Computed values

ordered Hf₀.₅Zr₀.₅S₂ (100) surface (space group I4̄m2, #119), d_slab = 7.6 Å by HSE06@PBE -> ionization energy 6.33 eV
GaAl2PAs2 (space group P3m1), neutral As vacancy (next to 1 Al and 3 Ga), 24-atom cell by DFT (r2SCAN) (remark: doubtful) -> net spin magnetization integrated over the cell 0.333 μ_B, largest single-site spin moment (m_max) 0.048 μ_B
Ag (space group R-3m), (0001) surface, 7.3 Å film by DFT-PBEsol (remark: doubtful) -> density of electronic states g(E) within roughly 0.2 eV on either side of the Fermi level 0.309 states/eV per atom
Al₆P₂As₃Sb (space group Cm, #8) by DFT (r2SCAN) -> mean atomic volume 23.0 Å^3/atom
GePb₂ (space group I4̄m2, #119) by DFT-PBE -> a-axis length 4.651 Å, c 20.44 Å
InGa₅Al₂Se₈ (space group P3m1, #156) by PBE+D3 (remark: doubtful: it includes the strain energy of another functional's geometry) -> formation energy -0.64 eV atom⁻¹
wurtzite CdSe by DFT-PBEsol -> a-axis length 4.308 Å, c 7.030 Å; vs expt.: a = 4.3, c = 7.02 Å (hexagonal, single crystal)
MgCdZnO₃ (space group Cmc2₁, #36), N-for-O substitution (next to 1 Cd, 1 Mg and 2 Zn), 16.7% N substitution by DFT-PBE -> net spin magnetization integrated over the cell 1 μ_B
ordered Sn₀.₅Ge₀.₅ (0001) surface (space group R3̄m, #166), film thickness: 7.1 Å, termination: H by rVV10 -> ionization energy 4.72 eV
3C-SiC (110) surface (space group F4̄3m, #216), film thickness: 9.2 Å, termination: H by HSE06@PBE -> ionization energy 5.68 eV
ordered InAs₀.₅Sb₀.₅ (112̄0) surface (space group P3m1, #156), d_slab = 6.7 Å by DFT-PBEsol -> computed energy band gap 0.68 eV; vs expt.: InAs0.5Sb0.5 (alloy, zinc blende, F-43m): band gap 0.11 eV (film, 5 K, magneto-infrared transmission)
ordered Hf₀.₂₅Ti₀.₇₅N (space group Cmmm, #65), neutral antisite Hf on the Ti sublattice (site 1 of 2), supercell of 32 atoms by LAK -> density of electronic states g(E) within roughly 0.4 eV on either side of the Fermi level 0.377 states/eV per atom